DFT results

Bi3AsTe3(010) surface (P21/m), t_film = 8.6 Å
functional: r²SCAN
calculated band gap: 0.17 eV

La3MoO6 (R-3), neutral Mo vacancy (site 1 of 2), 40-atom cell
functional: GGA-PBEsol
remark: not the ground state
largest on-site spin moment: 1.494 μ_B

TiIrP (P31m), Te substituting for P (9-fold site), 1 in 9
functional: SCAN+rVV10
ΔE_sub: 2.81 eV

Pb4SnSe4Te(11-20) surface (R-3m), t_film = 6.5 Å
functional: HSE
calculated band gap: 0.21 eV
experiment: bulk Pb4SnSe4Te (alloy, Fm-3m): band gap = 0.14 eV (300 K, handbook value)

triclinic BiTaO4, Hf-for-Bi substitution (site 2 of 2), 1/4 substitution
functional: RS-DDH
calculated energy separation between the highest filled and lowest empty states: 0.000 eV
net spin magnetization integrated over the cell: 1 μ_B
largest on-site spin moment: 0.325 μ_B

Zr2Ta2AlC3 (P3m1), neutral Ta-on-Zr antisite (site 2 of 4), 48-atom cell
functional: r²SCAN
DOS near EF (about ±0.4 eV): 0.299 states/eV per atom

Cs2KI3(11-20) surface (P-3m1), t_film = 10.5 Å
functional: rVV10
E_vac − E_CBM: 2.11 eV

BaSiTe3 (P-1)
functional: GGA-PBEsol
E_f: -0.70 eV per atom

Rh2O3(II)-type Al2O3, Mo-for-Al substitution, doped with 6.25% molybdenum
functional: DD-r2SCANH
remark: doubtful: differences from other cells or methods may come from unequal k-meshes, smearings or other settings
largest on-site spin moment: 1.877 μ_B

Cu2Al3 (P-3m1), Zr-for-Cu substitution, 1/18 substitution
functional: GGA-PBEsol
DOS near EF (about ±0.4 eV): 0.317 states/eV per atom

Ti4CuGaN2 (P-6m2), Co substituting for Cu, 1 in 4
functional: r²SCAN
DOS near EF (about ±0.4 eV): 0.557 states/eV per atom

Bi2FeAlO6 (R-3), Cd-for-Fe substitution, 1/4 substitution
functional: r²SCAN
remark: not the ground state
unit-cell parameter a: 5.566 Å
c: 13.12 Å
mean dopant-site bond length (CN = 6): 2.252 Å
relative change in mean atomic volume: 1.051 %

cubic MgO2, Sc-for-Mg substitution, 1/16 substitution
functional: HSE
calculated largest spacing between adjacent energy levels near the Fermi level: 4.658 eV
calculated energy separation between the highest filled and lowest empty states: 0.000 eV
net spin magnetization integrated over the cell: 1 μ_B
largest on-site spin moment: 0.146 μ_B
experiment: MgO2 (Pa-3): optical gap = 4.41 eV (nanostructure, UV-Vis absorption)

Hg10SSeTe8 (P1), Bi substituting for Te (site 7 of 8), 1 in 16
functional: PBE0
remark: doubtful
net spin magnetization integrated over the cell: 0.500 μ_B
largest on-site spin moment: 0.152 μ_B

NbFeGe (Pnma), (001) surface, 10.5 Å film
functional: PBEsol+SOC
E_vac − EF: 4.19 eV

SrScPd2Al (I-4m2), neutral Sr interstitial, 25-atom cell
functional: r²SCAN
DOS near EF (about ±0.4 eV): 0.664 states/eV per atom